B2 HfRu (Pm-3m) by the RPA on formation and cohesion (on r2SCAN's orbitals) -> RPA formation energy -0.84 eV/atom, RPA cohesive energy 7.30 eV/atom [lab value: formation enthalpy = -0.9514 eV/atom (calorimetry)]
Hf2Ta2C3 (#12) by the RPA on formation and cohesion (on r2SCAN's orbitals) -> RPA formation energy -0.87 eV/atom, RPA cohesive energy 8.03 eV/atom
Hf2Nb2C3 (#12) by the RPA on formation and cohesion (on r2SCAN's orbitals) -> RPA formation energy -0.83 eV/atom, RPA cohesive energy 7.68 eV/atom
FeSi2 (Cmce) by the RPA on formation and cohesion (on r2SCAN's orbitals) -> RPA formation energy -0.31 eV/atom, RPA cohesive energy 4.69 eV/atom [lab value: formation enthalpy = -81.2 kJ/mol (β)]
Hf6N5 (#12) by the RPA on formation and cohesion (on r2SCAN's orbitals) -> RPA formation energy -1.62 eV/atom, RPA cohesive energy 7.25 eV/atom
rock-salt HfN (Fm-3m) by the RPA on formation and cohesion (on r2SCAN's orbitals) -> RPA formation energy -1.77 eV/atom, RPA cohesive energy 7.33 eV/atom [lab value: formation enthalpy = -88.2 kcal/mol (B1, 298 K), cohesive energy = 8.03 eV per atom (NaCl type)]
Sc3AsTe2 (R-3m) by the RPA on formation and cohesion (on r2SCAN's orbitals) (remark: from grey As) -> RPA formation energy -1.40 eV/atom
YHf3N4 (#194) by the RPA on formation and cohesion (on r2SCAN's orbitals) -> RPA formation energy -1.81 eV/atom, RPA cohesive energy 7.11 eV/atom
LuBiO2 (R-3m) by the RPA on formation and cohesion (on r2SCAN's orbitals) -> RPA formation energy -2.50 eV/atom, RPA cohesive energy 5.38 eV/atom
ordered Hf0.5Zr0.5O2 (#14) by the RPA on formation and cohesion (on r2SCAN's orbitals) (remark: from hcp Zr) -> RPA formation energy -3.68 eV/atom
Sc2TiPt3 (#71) by the RPA on formation and cohesion (on r2SCAN's orbitals) (remark: from hcp Ti) -> RPA formation energy -1.15 eV/atom
perovskite GdGaO3 by the RPA on formation and cohesion (on r2SCAN's orbitals) -> RPA formation energy -2.98 eV/atom